DFT-PBE gives orthorhombic ordered Zr0.5Ti0.5Si (Pmmm, No. 47) a cell length a of 3.792 Å, a unit-cell edge length b of 3.884 Å, a c-axis lattice parameter of 4.441 Å, a volumetric mass density of 4.957 g/cc and an average nearest-neighbour interatomic distance of 2.714 Å.
DFT (LDA) gives hexagonal Pt6Ge2Si (P-6, No. 174) ((11-20) biaxial strain, ε = -2.4%) a density of states within about 0.2 eV of the Fermi energy of 0.196 states/eV per atom.
AM05 predicts that orthorhombic CaCoOS (Cmcm, No. 63) has a density of states within about 0.2 eV of the Fermi energy of 0.709 states/eV per atom, a spin polarisation of the electronic states near the Fermi level of -37.49 % and a largest on-site spin moment of 2.024 μ_B. Measurements on CaCoOS (P63mc) find an ordered moment of 2.72 μB (for Co, 8 K, neutron powder diffraction).
DFT-r2SCAN predicts that orthorhombic HfTi2Si3 (Cmmm, No. 65) (at a pressure of 12 GPa) has an atomic volume of 14 A^3/atom.
DFT-PBE gives tetragonal SrAl4 (I4/mmm, No. 139) (+3% axial strain in the [001] direction) (remark: doubtful) a density of states within about 0.2 eV of the Fermi energy of 0.265 states/eV per atom.
HSE06@PBE predicts that Ge2ZnO3 (C2/m) has a theoretical lowest direct bandgap of 3.139 eV.
optB86b-vdW predicts that orthorhombic ordered In0.5Al0.5 (Cmmm, No. 65) has a density of states within about 0.2 eV of the Fermi energy of 0.470 states/eV per atom and an average electron speed at the Fermi level of 14.25 10⁵ m/s.
PBE+D4 predicts that orthorhombic AlBN2 (Amm2, No. 38) (remark: doubtful: it includes the strain energy of another functional's geometry) has a ΔH_f of -0.8 eV per atom.